First-principles data

Within MACE-MPA-0 (machine-learned potential), Sr2MgGa3 (Cm, monoclinic) is found to have an arithmetic mean of the Voigt and Reuss shear moduli of 20.98 GPa, a Hill Young's modulus EH of 52.36 GPa, an isotropic Poisson ratio (VRH) of 0.248, a speed of sound (longitudinal, polycrystalline) of 3.766 km/s, a transverse elastic wave velocity in the polycrystal of 2.181 km/s and a Debye temperature (elastic) of 244.4 K.

Within PET-OMat-S (machine-learned potential), Fe6Al2N (P4/mmm, tetragonal) is found to have an arithmetic mean of the Voigt and Reuss shear moduli of 81.03 GPa, a Hill Young's modulus EH of 204.1 GPa, a C11 of 258.0 GPa, a C12 of 65.35 GPa, a C13 of 111.2 GPa and a C33 of 183.8 GPa.

Within MACE-MPA-0 (machine-learned potential), Ba2Sc2O5 (C2/m) is found to have an arithmetic mean of the Voigt and Reuss shear moduli of 40.21 GPa, a Hill Young's modulus EH of 102.4 GPa, an isotropic Poisson ratio (VRH) of 0.273, a speed of sound (longitudinal, polycrystalline) of 5.190 km/s, a transverse elastic wave velocity in the polycrystal of 2.901 km/s and a Debye temperature (elastic) of 372.7 K.

Pd3GeSe5 (R3, rhombohedral) was studied in SevenNet-0 (machine-learned potential), where its arithmetic mean of the Voigt and Reuss shear moduli equals 8.92 GPa, its Hill Young's modulus EH equals 25.78 GPa, its C11 equals 96.75 GPa, its C12 equals 72.81 GPa, its C13 equals 68.14 GPa and its C33 equals 85.77 GPa.

Within r2SCAN, Cd3Hg2Se4Te (Imm2) is found to have an arithmetic mean of the Voigt and Reuss shear moduli of 14.35 GPa, a Hill Young's modulus EH of 39.13 GPa, an isotropic Poisson ratio (VRH) of 0.363, a speed of sound (longitudinal, polycrystalline) of 3.213 km/s and a transverse elastic wave velocity in the polycrystal of 1.488 km/s.

Nb3Cu (Cmmm, orthorhombic) was studied in SevenNet-0 (machine-learned potential), where its arithmetic mean of the Voigt and Reuss shear moduli equals 24.43 GPa, its Hill Young's modulus EH equals 69.27 GPa, its isotropic Poisson ratio (VRH) equals 0.418, its speed of sound (longitudinal, polycrystalline) equals 4.560 km/s, its transverse elastic wave velocity in the polycrystal equals 1.715 km/s and its Debye temperature (elastic) equals 224.8 K.

Within revPBE0, double perovskite LiLa2TaO6 is found to have an arithmetic mean of the Voigt and Reuss shear moduli of 53.21 GPa, a Hill Young's modulus EH of 135.4 GPa, an isotropic Poisson ratio (VRH) of 0.272, a speed of sound (longitudinal, polycrystalline) of 4.902 km/s, a transverse elastic wave velocity in the polycrystal of 2.744 km/s and a Debye temperature (elastic) of 384.8 K.

Within PET-MAD-S 1.6 (machine-learned potential), TaNb2Si6 (I212121) (I212121 order with 67% unlike pairs) is found to have an arithmetic mean of the Voigt and Reuss shear moduli of 143.9 GPa, a Hill Young's modulus EH of 333.4 GPa, a highest zone-center phonon frequency of the computed cell of 391.2 cm⁻¹, an energy per atom referenced to the C222 atomic arrangement of 0.590 meV atom⁻¹, an isotropic Poisson ratio (VRH) of 0.158 and a speed of sound (longitudinal, polycrystalline) of 7.189 km/s.

Within EAM (force field), CoPt4Cu3 (I4/mmm, tetragonal) is found to have an arithmetic mean of the Voigt and Reuss shear moduli of 55.83 GPa, a Hill Young's modulus EH of 153.5 GPa, an isotropic Poisson ratio (VRH) of 0.375, a speed of sound (longitudinal, polycrystalline) of 4.087 km/s, a transverse elastic wave velocity in the polycrystal of 1.830 km/s and a Debye temperature (elastic) of 262.6 K.

AuZn5 (P21/m, monoclinic) was studied in PET-OMat-S (machine-learned potential), where its arithmetic mean of the Voigt and Reuss shear moduli equals 17.06 GPa, its Hill Young's modulus EH equals 47.13 GPa, its isotropic Poisson ratio (VRH) equals 0.381, its speed of sound (longitudinal, polycrystalline) equals 3.104 km/s, its transverse elastic wave velocity in the polycrystal equals 1.361 km/s and its Debye temperature (elastic) equals 182.6 K.

LiTiPtGa (F-43m) was studied in PBEsol, where its arithmetic mean of the Voigt and Reuss shear moduli equals 77.79 GPa, its Hill Young's modulus EH equals 199.0 GPa, its C11 equals 201.7 GPa, its C12 equals 124.2 GPa and its C44 equals 123.7 GPa.

rutile SnO2 (P42/mnm) was studied in r2SCAN, where its arithmetic mean of the Voigt and Reuss shear moduli equals 98.83 GPa, its Hill Young's modulus EH equals 255.9 GPa, its C11 equals 256.1 GPa, its C12 equals 175.5 GPa and its C13 equals 151.3 GPa. Measurements on it find a shear modulus of 101.8 GPa (single crystal, average of measured elastic constants), a Young's modulus of 263 GPa (298 K), a C11 of 261.7 GPa (cassiterite (rutile structure), 298 K), a C12 of 177.2 GPa (cassiterite (rutile structure), 298 K) and a C13 of 155.5 GPa (single crystal).

Ca3In4Al2 (C2/m, monoclinic) was studied in PET-MAD-S 1.6 (machine-learned potential), where its arithmetic mean of the Voigt and Reuss shear moduli equals 30.12 GPa, its Hill Young's modulus EH equals 72.17 GPa, its isotropic Poisson ratio (VRH) equals 0.198, its speed of sound (longitudinal, polycrystalline) equals 4.169 km/s, its transverse elastic wave velocity in the polycrystal equals 2.558 km/s and its Debye temperature (elastic) equals 286.0 K.

Within MACE-MPA-0 (machine-learned potential), Sn3As2Se6 (P-31m, trigonal) is found to have an arithmetic mean of the Voigt and Reuss shear moduli of 11.92 GPa, a Hill Young's modulus EH of 32.62 GPa, a C11 of 48.59 GPa, a C12 of 39.21 GPa, a C13 of 31.49 GPa and a C33 of 73.82 GPa.

Within PET-OMAD-S (machine-learned potential), ordered Sr0.25Ba0.75Au (P3m1, trigonal) is found to have an arithmetic mean of the Voigt and Reuss shear moduli of 6.11 GPa, a Hill Young's modulus EH of 16.81 GPa, a C11 of 55.56 GPa, a C12 of 36.48 GPa, a C13 of 8.63 GPa and a C33 of 22.31 GPa.

AsI2 (P-1) was studied in r2SCAN+D3(BJ), where its arithmetic mean of the Voigt and Reuss shear moduli equals 5.78 GPa, its Hill Young's modulus EH equals 14.37 GPa and its isotropic Poisson ratio (VRH) equals 0.243.

Within PET-OMAD-S+D3(BJ) (machine-learned potential), H4NI (P4/nmm) is found to have an arithmetic mean of the Voigt and Reuss shear moduli of 8.83 GPa, a Hill Young's modulus EH of 20.80 GPa, a C11 of 24.65 GPa, a C12 of 2.91 GPa, a C13 of 6.45 GPa and a C33 of 16.50 GPa.

Within PBEsol, RuSb4 (C2221, orthorhombic) is found to have an arithmetic mean of the Voigt and Reuss shear moduli of 49.84 GPa, a Hill Young's modulus EH of 126.4 GPa, an isotropic Poisson ratio (VRH) of 0.268, a speed of sound (longitudinal, polycrystalline) of 4.484 km/s and a transverse elastic wave velocity in the polycrystal of 2.524 km/s.

Within LDA, SiH4 (I-43m, cubic) is found to have an arithmetic mean of the Voigt and Reuss shear moduli of 3.93 GPa, a Hill Young's modulus EH of 10.29 GPa, a C11 of 9.63 GPa, a C12 of 8.63 GPa and a C44 of 10.82 GPa.

Within MACE-MPA-0 (machine-learned potential), Cu3BiS4 (P-43m) is found to have an arithmetic mean of the Voigt and Reuss shear moduli of 11.99 GPa, a Hill Young's modulus EH of 33.68 GPa, a C11 of 69.60 GPa, a C12 of 53.09 GPa, a C44 of 15.40 GPa and an isotropic Poisson ratio (VRH) of 0.404.

Zn6SSe2Te3 (Amm2) was studied in Stillinger-Weber (force field), where its arithmetic mean of the Voigt and Reuss shear moduli equals 32.45 GPa, its Hill Young's modulus EH equals 85.72 GPa, its highest zone-center phonon frequency of the computed cell equals 412.0 cm⁻¹, its energy per atom referenced to the Pmm2 atomic arrangement equals 0.330 meV atom⁻¹, its isotropic Poisson ratio (VRH) equals 0.321 and its speed of sound (longitudinal, polycrystalline) equals 4.813 km/s.

Within MACE-MPA-0 (machine-learned potential), Ba2ScAuO6 (Fm-3m) is found to have an arithmetic mean of the Voigt and Reuss shear moduli of 70.03 GPa, a Hill Young's modulus EH of 179.0 GPa, a C11 of 235.9 GPa, a C12 of 83.45 GPa, a C44 of 66.18 GPa and an isotropic Poisson ratio (VRH) of 0.278.

Within PET-OMat-S (machine-learned potential), Ru6Rh4CuNi (P3m1, trigonal) is found to have an arithmetic mean of the Voigt and Reuss shear moduli of 117.7 GPa, a Hill Young's modulus EH of 304.9 GPa, a C11 of 444.2 GPa, a C12 of 158.6 GPa, a C13 of 147.5 GPa and a C33 of 437.2 GPa.

MnCu3Te4 (P-43m, cubic) was studied in PET-OMat-S (machine-learned potential), where its arithmetic mean of the Voigt and Reuss shear moduli equals 9.84 GPa, its Hill Young's modulus EH equals 25.11 GPa, its C11 equals 29.75 GPa, its C12 equals 12.98 GPa, its C13 equals 13.08 GPa and its C33 equals 29.95 GPa.